DFT results

r2SCAN predicts that Cr2Fe [P-3m1] has a calculated band gap of 0.00 eV.
revPBE0 predicts that SiI3 [R-3] has a calculated smallest direct gap of 4.813 eV.
PBEsol predicts that Nb3Mo13 [Amm2] (-0.8% biaxial strain in the (001) plane) has a volume of 15.6 Å³/atom.
PBEsol gives Co6BSnPb [P42/mmc] a density of 10.78 g/cm³, a mean distance to the nearest neighbour of 2.109 Å, a lattice constant a of 5.322 Å and a lattice constant c of 7.512 Å.
r2SCAN predicts that CoSnTe [P21/c] has an onset of strong absorption (10 per μm) of 0.875 eV, a reflectance at 589 nm of 51.52 %, a refractive index at 589 nm of 4.682, an extinction coefficient at 589 nm of 2.519, a refractive index at 193 nm of 1.104 and an extinction coefficient at 193 nm of 2.350.
HSE06+D3 gives β-GaSe [P63/mmc] (-1% uniaxial strain along [0001]) an onset of strong absorption (10 per μm) of 3.615 eV, a reflectance at 589 nm of 22.17 %, a refractive index at 589 nm of 2.779, an extinction coefficient at 589 nm of 0.035, a refractive index at 193 nm of 2.050 and an extinction coefficient at 193 nm of 2.151. In experiments on unstrained GaSe (phase not stated), the refractive index is 3 (at 514 nm).
PET-OMat-S (machine-learned potential) predicts that Ba3Cu2P4 [C2/m] has a lowest optical phonon at the zone centre (negative if imaginary) of 74.11 cm⁻¹.
PBEsol+DMFT predicts that Ni3In2 [P-3m1] has a largest lasting moment of a d shell in the paramagnet of 0.356 μB, a largest instantaneous moment of a d shell of 1.033 μB and a mass enhancement of the quasiparticles of 1.738.
PBEsol gives Cu2SnSeS2 [Cc] a shear modulus (Hill average) of 26.46 GPa, a Young's modulus (Hill average) of 70.89 GPa, a Poisson's ratio (Hill average) of 0.339, a longitudinal speed of sound in a polycrystal of 4.561 km/s, a transverse speed of sound in a polycrystal of 2.249 km/s and an elastic Debye temperature of 274.4 K.
r2SCAN gives Li3Ag2Cu [Amm2] a volume of 15.2 Å³/atom.
SCAN+rVV10 predicts that YSc2Se3 [P-3m1] (remark: doubtful: it includes the strain energy of another functional's geometry) has a formation energy of -1.85 eV/atom.
HSE03 gives fct CoPt (-1.5% biaxial strain in the (001) plane) a volume of 14.1 Å³/atom. In experiments on unstrained CoPt (P4/mmm), the volume is 13.34 Å³/atom (diffraction).